Simulation summary

According to HSE06, Ra$_2$Mg$_4$Se$_3$S$_3$ [C2] has a theoretical bandgap energy of 2.8 eV.
According to HLE17, Cd3Hg2S3Se2 [R3m] has a theoretical bandgap energy of 0.8 eV.
At the BLYP level, RuPSe [P2$_1$/c] (under 9 GPa pressure) shows a theoretical bandgap energy of 0.3 eV.
According to BLYP, BaSr [Pm$\bar{3}$m] has a theoretical bandgap energy of 0.0 eV.
At the HSE06 level, LiAlS$_2$ [R$\bar{3}$m] shows a theoretical bandgap energy of 3.5 eV.
At the PBEsol level, Mg$_3$Zn$_2$Se$_5$ [R$\bar{3}$m] shows a theoretical bandgap energy of 0.5 eV.
According to AM05, Ta$_3$Nb$_4$ [I4/mmm] (under biaxial strain of -2.4% in the (001) plane, other dimensions fixed) has a theoretical bandgap energy of 0.0 eV.
According to optPBE-vdW, C$_2$Si$_3$ [C2/m] has a theoretical bandgap energy of 0.0 eV.
At the vdW-DF level, Ca2LaNbO6 [I4/m] shows a theoretical bandgap energy of 3.1 eV.
At the TPSSh level, In$_2$GaAl$_2$P$_5$ [I$\bar{4}$m2] shows a theoretical bandgap energy of 2.1 eV.
According to HSE06, Mg$_2$CdZn$_2$O$_5$ [R$\bar{3}$m] (+1.5% [1$\bar{1}$00] uniaxial strain, lateral dimensions fixed) has a theoretical bandgap energy of 3.1 eV.
At the HSE06 level, CoNi3 [R-3m] (+2.4% biaxial strain in the (0001) plane) shows a theoretical bandgap energy of 0.0 eV.
At the HSE06 level, Ta5Pt [C2/m] shows a theoretical bandgap energy of 0.0 eV.
According to PBEsol, In$_4$As$_3$N [Pm$\bar{3}$m] has a theoretical bandgap energy of 0.0 eV.
At the HSEsol level, Ta$_2$WSiC$_4$ [P3m1] shows a theoretical bandgap energy of 0.0 eV.
When PbSe0.5Te0.5 (alloy, Fm-3m) is measured, the band gap is 0.3 eV (300 K, optical gap). According to HSE06, Pb$_2$SeTe [P$\bar{3}$m1] has a theoretical bandgap energy of 1.4 eV.
When TiSe2 (P-3m1) is measured, the band gap is 0.07 eV. According to TPSS, TiSe2 [Pbcn] (remark: doubtful: the gap is so narrow that the bands may be crossed or inverted) has a theoretical bandgap energy of 0.0 eV.
At the HSE06 level, YInCu$_2$O$_4$ [R$\bar{3}$m] (1/1 SL) shows a theoretical bandgap energy of 1.9 eV.
According to r2SCAN+D3(BJ), TiNbSe$_4$ [P2/m] (-1% equibiaxial strain in (001)) has a theoretical bandgap energy of 0.0 eV.
According to PBEsol, CsNa$_2$SbSe$_4$ [I$\bar{4}$2m] has a theoretical bandgap energy of 1.5 eV.
Measurements on AlN (P63mc) find a band gap of 6.2 eV (wurtzite, 298 K). At the HLE16 level, wurtzite AlN [P6$_3$mc] shows a theoretical bandgap energy of 4.9 eV.
In experiments on In0.5Ga0.5N (alloy, wurtzite, P63mc), the band gap is 1.75 eV (film, 295 K, optical absorption). At the B1WC level, InGaN$_2$ [P3m1] (under 1.5 GPa pressure) shows a theoretical bandgap energy of 1.5 eV.
According to HSE06, YLi$_4$Ag [F$\bar{4}$3m] has a theoretical bandgap energy of 0.0 eV.
According to mTASK, rhombohedral ErOF has a theoretical bandgap energy of 0.0 eV.
According to HSE06, La$_2$S$_2$Se [Immm] has a theoretical bandgap energy of 3.0 eV.
At the PBEsol level, CaScSe2 [P4/mmm] (on the lattice of CaYSe2) shows a theoretical bandgap energy of 0.0 eV.
According to HSE06, SrCa$_3$S$_4$ [P4/mmm] (uniaxially strained by +1.5% along [110]) has a theoretical bandgap energy of 3.4 eV.
At the B3LYP level, CdSc2O4 [P-42m] shows a theoretical bandgap energy of 4.4 eV.
Experimentally, MgZn3O4 (alloy, P63mc) has a band gap of 3.83 eV (film, optical absorption). According to evGW@r2SCAN, MgZn$_3$O$_4$ [I$\bar{4}$2m] (uniaxially strained by +0.5% along [100]) has a theoretical bandgap energy of 4.1 eV.
At the HISS+SOC level, K2Li4LaAcAs4 [#12] shows a theoretical bandgap energy of 1.6 eV.
At the HSE06 level, Y$_2$PdZnAl$_4$ [Amm2] shows a theoretical bandgap energy of 0.0 eV.
At the HSE06 level, Ta$_2$VC [P6$_3$/mmc] (at the lattice parameters of Ta$_2$AlC) shows a theoretical bandgap energy of 0.0 eV.